DFT results

TiNbAl$_2$ intermetallic (space group P4/mmm) by PBEsol → incompressibility 139 GPa
ScTi$_2$W$_2$MoC$_6$ (space group R3m) by r2SCAN → incompressibility 304 GPa
potassium zinc phosphide (KZnP) (space group P6$_3$/mmc) by r2SCAN+rVV10 → incompressibility 44 GPa
AgInGeTe$_4$ (space group I-4) by r2SCAN → incompressibility 25 GPa
iridium selenide (Ir$_5$Se$_8$) (space group C2/m) by r2SCAN+rVV10 → incompressibility 93 GPa
HgIn$_4$P$_4$S (space group R3m) by r2SCAN+rVV10 → incompressibility 69 GPa
Ag2Mg4ScAlS8 (space group Cmmm) by r2SCAN → incompressibility 83 GPa
Nb2OF4 (space group Im-3m) by r2SCAN → incompressibility 111 GPa
molybdenum rhenium boride (MoRe$_2$B$_6$) (space group P6$_3$/mmc) by r2SCAN → incompressibility 338 GPa
magnesium beryllium selenide (MgBe$_4$Se$_5$) (space group Cmc2$_1$) by r2SCAN+rVV10 → incompressibility 73 GPa
CdSe2 (space group Pnnm) by r2SCAN+rVV10 → incompressibility 59 GPa
calcium tungsten rhenium oxide (Ca$_2$WRe$_2$O$_{12}$) (space group C2/c) by r2SCAN → incompressibility 42 GPa
rubidium cobalt platinum telluride (Rb$_2$Co$_2$PtTe$_6$) (space group P-31m) by r2SCAN → incompressibility 38 GPa
gold thallium antimonide (Au$_2$TlSb) (space group P-6m2) by r2SCAN → incompressibility 77 GPa
Sc$_5$Si$_2$S$_3$ (space group Pmmn) by r2SCAN → incompressibility 105 GPa
Lu$_3$Al$_2$B$_3$O$_{12}$ (space group Ia-3d) by r2SCAN → incompressibility 239 GPa
MgMn(CO3)2 (space group R-3) by r2SCAN+U → incompressibility 115 GPa
LaGeTaO$_6$ (space group P312) by r2SCAN → incompressibility 155 GPa
lanthanum manganese oxide (La$_2$MnO$_4$) (space group P4$_2$/ncm) by r2SCAN+U → incompressibility 126 GPa
strontium tin oxide (Sr$_2$SnO$_4$) (space group P-62m) by r2SCAN → incompressibility 119 GPa [measured: Sr2SnO4 (I4/mmm): bulk modulus = 122 GPa (powder, synchrotron XRD in a diamond anvil cell)]
tungsten iridium boride (W$_2$Ir$_3$B$_5$) (space group Amm2) by r2SCAN+rVV10 → incompressibility 329 GPa
Bi5Pd2Ge3Sb5O30 (space group C2) by r2SCAN+rVV10 → incompressibility 159 GPa
AlGeSe (space group R-3m) by r2SCAN+D4 → incompressibility 35 GPa
CaIrAl intermetallic (space group Pnma) by r2SCAN → incompressibility 99 GPa
V$_2$CSb (space group P6$_3$/mmc) by r2SCAN → incompressibility 152 GPa
Li$_8$Ta$_3$W$_2$Sb$_5$O$_{30}$ (space group P1) by r2SCAN → incompressibility 137 GPa
LaAlF6 (space group R-3m) by r2SCAN → incompressibility 122 GPa
Be$_2$Si$_3$C$_4$ (space group P-4m2) by r2SCAN → incompressibility 223 GPa
Cs$_2$RbAg$_2$GaS$_4$ (space group P2$_1$/c) by r2SCAN+rVV10 → incompressibility 21 GPa
FeZn (space group P4/mmm) by r2SCAN → incompressibility 138 GPa
NiTeSe (space group Pnma) by PBEsol → incompressibility 90 GPa
protactinium germanide (PaGe) (space group C2/m) by r2SCAN → incompressibility 97 GPa